{"compound": "rhombohedral HgZnS2", "space_group": "No. 160", "system": "-0.8% biaxial strain in the (11-20) plane", "method": "DFT (PBE)", "calculated smallest valence-to-conduction band gap at the same k-point [eV]": 0.320}
{"compound": "scheelite-type YCrO4", "method": "PW91", "average DOS within approximately ±0.4 eV of the Fermi level [states/eV per atom]": 0.354, "DOS spin polarization near EF [%]": 94.19, "maximum local spin moment [μB]": 0.910}
{"compound": "Ga5Sb4Bi", "space_group": "I-4m2", "system": "on the lattice of In5Sb4Bi", "method": "DFT (PBE)", "remark": "without LO-TO splitting", "top zone-centre optical mode [cm⁻¹]": 165}
{"compound": "WNiCuAl", "space_group": "P4mm", "system": "on the lattice of TiNiCuAl", "method": "WC", "average DOS within approximately ±0.2 eV of the Fermi level [states/eV per atom]": 0.590, "average electron speed at the Fermi level [10⁵ m/s]": 4.366}
{"compound": "Fe2S3", "space_group": "R-3c", "system": "-1.5% uniaxial strain along [0001]", "method": "DFT (PBE)", "cell volume per atom [Å³ per atom]": 14}
{"compound": "hexagonal CoPt", "space_group": "No. 194", "system": "spins alternating (10-10) planes", "method": "DFT (PBEsol)", "calculated bandgap energy [eV]": 0.0, "lab value": "CoPt (P4/mmm): band gap = 0 eV (metallic, no gap)"}
{"compound": "rhombohedral Al4C2TeSe", "space_group": "No. 160", "method": "PET-OMAD-S (machine-learned potential)", "bulk modulus K [GPa]": 72}
{"compound": "rhombohedral Cd5S3Se2", "space_group": "No. 160", "system": "+2% biaxial strain in the (0001) plane", "method": "DFT (PBEsol)", "remark": "without LO-TO splitting", "top zone-centre optical mode [cm⁻¹]": 283}
{"compound": "B2 NiAl", "space_group": "No. 221", "method": "DFT (PBE)", "remark": "without LO-TO splitting", "top zone-centre optical mode [cm⁻¹]": 291}
{"compound": "monoclinic Co3NiC2", "space_group": "No. 6", "system": "+2.4% biaxial strain in the (001) plane", "method": "SCAN", "average DOS within approximately ±0.2 eV of the Fermi level [states/eV per atom]": 0.586}
{"compound": "Hf3WO8", "space_group": "P-4m2", "method": "r2SCAN meta-GGA", "cell volume per atom [Å³ per atom]": 11}
{"compound": "hexagonal Li3N", "space_group": "No. 191", "system": "-1% biaxial strain in the (0001) plane", "method": "DFT (PBEsol)", "strain energy Es [meV/atom]": 1.145, "average in-plane stress (tensile positive) [GPa]": -1.658}
{"compound": "tetragonal BaCaTi2O6", "space_group": "No. 123", "system": "on the lattice of BaSrTi2O6", "method": "r2SCAN meta-GGA", "remark": "doubtful", "hole eff. mass (directional harmonic avg.) [m₀]": 1.241}
{"compound": "CuS", "system": "2D form", "method": "DFT (PBEsol)", "calculated bandgap energy [eV]": 0.0}
{"compound": "rhombohedral MgZnSe2", "space_group": "No. 160", "method": "DFT (PBE)", "wavenumber of the lowest-lying optical phonon at the Brillouin zone centre (negative if imaginary) [cm⁻¹]": 53.80}
{"compound": "zinc-blende SiGe", "space_group": "F-43m", "system": "+1% biaxial strain in the (001) plane, other dimensions held", "method": "MACE-MPA-0 (machine-learned potential)", "remark": "without LO-TO splitting", "top zone-centre optical mode [cm⁻¹]": 305, "lab value": "Si0.5Ge0.5 (diamond-type random alloy, Fd-3m): highest zone-centre phonon = 490 cm⁻¹ (film, 300 K, Raman scattering)"}